We ran PBE on cubic TmSb (space group Fm3̄m) and found that its computed bandgap energy is 0.00 eV.
We ran PBE+D3 on orthorhombic ordered Cd₀.₅Zn₀.₅S (space group Ima2) (-1.5% (100) biaxial strain) and found that its computed Eg^dir is 1.412 eV.
We ran PW91+SOC on tetragonal ordered CdS₀.₅Se₀.₅ (space group P4/mmm) (initialized in the P4/mmm phase) and found that its computed bandgap energy is 0.00 eV.
We ran PET-OMat-S (machine-learned potential) on orthorhombic ordered Mg₀.₅Zn₀.₅Se (space group Imma) and found that its ω_max(Γ) of the simulation cell is 292.2 1/cm and its energy relative to the R3̄m ordering is -6.831 meV per atom.
We ran LDA on monoclinic ordered W₀.₂₅Mo₀.₇₅S₁.₅Se₀.₅ (space group Pm) (remark: doubtful: it includes the strain energy of another functional's geometry) and found that its E_form is -1.02 eV/atom.
We ran PBE+U on orthorhombic Li₂CaCoF₇ (space group Ima2) and found that its maximum site-projected spin moment is 3.270 μ_B.
We ran MACE-MPA-0 (machine-learned potential) on trigonal LuBiIn₂O₆ (space group P3̄m1) and found that its single-crystal elastic constant C44 is 62.02 GPa, its ν (Hill average) is 0.338, its vL (polycrystal) is 5.141 km s⁻¹, its transverse elastic wave velocity in the polycrystal is 2.544 km s⁻¹ and its Debye temperature ΘD from the average sound velocity is 346.5 K.
When an atomically thin sheet of ordered FeS₀.₅Se₀.₅ (uniaxial ε = +1.5% along the shortest lattice translation) is calculated with PBEsol, the strain energy is 1.139 meV per atom and the uniaxial stress as force per unit width (positive for tension) is 0.916 N/m.
When CsK3Cl4 (space group Pm-3m) (+1.6% biaxial strain in the (001) plane) is calculated with PBE, the calculated density is 2.190 g/cc, the mean nearest-neighbour distance is 3.289 Å, the shortest Cl–X distance (X in the first shell) is 3.289 Å, the longest Cl–neighbour distance in the first coordination sphere is 3.360 Å and the lattice strain perpendicular to the (001) planes is -0.548 %.
We ran revPBE on GaAlSb2 (space group P3m1) and found that its E_form is -0.19 eV/atom.
When an atomically thin sheet of NiPtO₄ (in-plane strain: +2%, biaxial) is calculated with PBEsol, the electron affinity χ is 6.70 eV.
When L12 LuGa₃ is calculated with MACE-MPA-0 (machine-learned potential), the arithmetic mean of the Voigt and Reuss shear moduli is 44.04 GPa, the polycrystalline Young's modulus (Hill) is 109.6 GPa, the single-crystal elastic constant C11 is 119.4 GPa, the single-crystal elastic constant C12 is 47.53 GPa, the single-crystal elastic constant C44 is 50.47 GPa and the ν (Hill average) is 0.244.
We ran PBEsol on orthorhombic DyLaNi₂C₄ (space group Amm2) and found that its longest Ni–neighbour distance in the first coordination sphere is 1.980 Å.
When cubic HfN (space group Fm3̄m) (in the InN lattice) is calculated with LDA, the electronic DOS in a window of about ±0.2 eV centered on the Fermi energy is 0.353 states/eV per atom and the Fermi-surface average of vF is 9.766 10⁵ m/s.
Experimentally, MnSiN2 (Pna21) has a volume of 10.89 Å³/atom (diffraction). When MnSiN2 (space group Pna21) (spins ferromagnetic) is calculated with r2SCAN, the V/N is 10.9 Å³/atom.
We ran HSEsol on an atomically thin sheet of GeSe (in-plane strain: +2%, biaxial) and found that its electron affinity χ is 3.43 eV.
We ran r2SCAN on hexagonal YZn₅ (space group P6/mmm) and found that its electronic DOS in a window of about ±0.2 eV centered on the Fermi energy is 0.281 states/eV per atom.
We ran HSE06 on hexagonal La₂Mn₂N₃Cl₃ (space group P6̄m2) (in the In₂Mn₂N₃Cl₃ lattice) and found that its maximum site-projected spin moment is 3.925 μ_B.
We ran PBEsol on ScYLu2O6 (space group R32) (at 12 GPa) (remark: doubtful) and found that its lattice parameter a is 5.605 Å, its c-axis lattice parameter is 13.53 Å, its shortest Lu–X distance (X in the first shell) is 2.097 Å and its longest Lu–neighbour distance in the first coordination sphere is 2.135 Å.
When SnP (hexagonal) is measured, the density is 4.98 g/cm³ (298 K). When hexagonal SnP (space group P6̄m2) is calculated with PBEsol, the calculated density is 5.910 g/cc, the mean nearest-neighbour distance is 2.776 Å, the lattice parameter a is 3.703 Å, the c-axis lattice parameter is 3.542 Å and the minimum distance from Sn to any other atom is 2.776 Å.
When beta-PbO₂ (space group P4₂/mnm) (-3% strain along [001], no Poisson relaxation) is calculated with PBE, the mean nearest-neighbour distance is 2.172 Å, the shortest O–X distance (X in the first shell) is 2.172 Å and the longest O–neighbour distance in the first coordination sphere is 2.206 Å.
We ran PBE on orthorhombic TaFeB₃ (space group Cmcm) and found that its maximum site-projected spin moment is 0.610 μ_B.
When HfWVC3 (space group P-3m1) (at 15 GPa) is calculated with optB88-vdW, the V/N is 10.1 Å³/atom.
We ran PET-OMAD-S (machine-learned potential) on Hf3ZrTa2N6 (space group C2) and found that its E_form is -1.72 eV/atom.
When monoclinic ordered Ga₀.₅In₀.₅P₀.₅Sb₀.₅ (space group C2/m) is calculated with PBEsol, the ⟨d⟩ from the P site to its 8 NNs is 2.932 Å.
When RbAu (space group Pm-3m) (on the lattice of CsAu) is calculated with r2SCAN, the computed bandgap energy is 0.86 eV.
We ran r2SCAN+rVV10 on cubic RuCu₂ (space group Fm3̄m) (remark: doubtful) and found that its electronic DOS in a window of about ±0.2 eV centered on the Fermi energy is 0.414 states/eV per atom, its Fermi-surface average of vF is 2.761 10⁵ m/s and its near-EF spin polarization is -47.11 %.
When rhombohedral ordered W₀.₈Mo₀.₂ (space group R3̄m) is calculated with PET-OMat-S (machine-learned potential), the V/N is 16.1 Å³/atom.
We ran PBEsol on monoclinic ZnTiO₃ (space group C2/m) and found that its minimum distance from Zn to any other atom is 2.061 Å.
When Sn5C3 (space group P-43m) is calculated with PBEsol (remark: without LO-TO splitting), the top zone-centre optical mode is 475 1/cm.
We ran SevenNet-0 (machine-learned potential) on cubic KLaTi₂O₆ (space group Fm3̄m) (remark: doubtful: the cells may differ in a second way, such as a distortion that only some of them made, so their differences needn't come from the stated change) and found that its energy relative to the Amm2 ordering is 54.55 meV per atom.
We ran PBE on triclinic ordered Mg₀.₅Zn₀.₅S₀.₅Se₀.₂₅Te₀.₂₅ (space group P1) (-2% (001) biaxial strain) and found that its conduction-band effective mass is 0.19 m_e.